Compound & Symmetry & experiment & Theory & Remark & Result \\
\hline
orthorhombic TiOBr & Pmmn, #59 & volume 18.77 Å³/atom (diffraction) & GGA-PBE & it relaxed far from the starting structure & average volume per atom 21.2 Å³ per atom \\
CsCl-type CoAl & - & - & HSE & - & average volume per atom 11.9 Å³ per atom \\
monoclinic CaTiSiO5 & C2/c, #15 & bulk modulus 131.4 GPa (titanite structure, A2/a, isothermal, high-pressure phase, fit to data above 3.6 GPa, K' fixed at 4, high-pressure X-ray diffraction) & optB86b-vdW, Reuss's bound, as under hydrostatic pressure & - & incompressibility 125 GPa \\
D024 TiPd3 & P63/mmc & formation enthalpy -260 kJ/mol & r2SCAN+D3 & - & heat of formation -0.67 eV atom⁻¹ \\
rock salt CaSe & - & smallest direct gap 4.9 eV & RPBE & - & calculated minimum direct band gap 3.14 eV \\
L12 PdAu3 & Pm-3m, #221 & - & HSE06+D3 & - & unit cell dimension a 4.000 angstrom \\
BaPd(IO3)4 & P1 & - & B3LYP & - & unit cell dimension a 6.108 angstrom; cell length b 7.584 angstrom; unit-cell edge length c 8.348 angstrom; α 105.39 deg; lattice angle β 95.97 deg; unit-cell parameter γ 112.06 deg \\
KF & Fm-3m & formation enthalpy -567 kJ/mol (298.15 K, National Bureau of Standards evaluated thermochemical data) & r2SCAN+D4 & - & heat of formation -2.95 eV atom⁻¹ \\